Calculated properties

Q: What does HSE06@PBE give for cubic BAs in F$\bar{4}$3m?
A: The theoretical lowest direct band-gap energy E$_{dir}$ is 4.076 eV.
Experiment gives it a smallest direct gap of 4.12 eV (zinc blende, 300 K, spectroscopic ellipsometry).

Task: estimate the HSE06@PBE result for an atomically thin sheet of α-GeSe (3L).
Answer: IP 4.78 eV
Experimentally, GeSe (orthorhombic (GeS-type, Pnma)) has an ionisation energy of 5.47 eV (photoemission).

Task: estimate the DFT (PBE) result for an atomically thin sheet of Ga$_{2}$BiSbTe$_{6}$ (remark: doubtful: the cell and its end members may not have kept one structure).
Answer: ΔE$_{mix}$ vs. isostructural 2D Bi$_{3}$SbTe$_{6}$ and 2D Ga$_{3}$SbTe$_{6}$ 23.54 meV per atom

Task: estimate the DFT (PBE) result for Nb$_{2}$C(11$\bar{2}$0) in P$\bar{3}$m1 (t$_{film}$ = 4.7 Å).
Answer: surface energy σ 2.93 J m-2

Q: What does DFT (PBEsol) give for a neutral Ta vacancy in TaNbO5 in Pm (28-atom cell, from the pure elements)?
A: The E$_{form}$ is 17.36 eV.

Task: estimate the DFT (PBEsol) result for α-Bi (remark: doubtful).
Answer: density of states within about 0.4 eV of the Fermi energy 0.196 states/eV per atom

Task: estimate the DFT (PBEsol) result for the (10-10) surface of Sc2In in P63/mmc (12.9 Å film).
Answer: surface energy σ 1.42 J m-2

Q: What does RPBE give for the (111) surface of vacancy-ordered double perovskite Cs2SnBr6 in Fm-3m (6.2 Å film) (remark: doubtful: it includes the strain energy of another functional's geometry)?
A: The surface energy σ is 0.02 J m-2.